Computed values

PBE0 run on zinc-blende BP (F-43m) finished: calculated band gap = 2.8 eV; vs observed: band gap = 2.0 eV (300 K)
PBEsol run on alpha-gallium mononitride, at 9 GPa finished: volume = 11 Å³ per atom; vs observed: GaN (P63mc) at ambient pressure: volume = 11.52 Å³/atom (diffraction)
LDA run on B2 YRh (Pm-3m) (remark: without LO-TO splitting) finished: highest zone-center phonon = 149 cm⁻¹
PBEsol run on Al3P2N (Cmc21) finished: hole mass (harmonic mean over directions) = 0.600 m_e, shear modulus (Hill average) = 56.61 GPa, Young's modulus (Hill average) = 145.8 GPa, highest zone-centre vibration of the computed cell = 630.2 cm⁻¹, energy of mixing from AlN and AlP in the P63mc structure = 95.31 meV/atom, Poisson's ratio (Hill average) = 0.288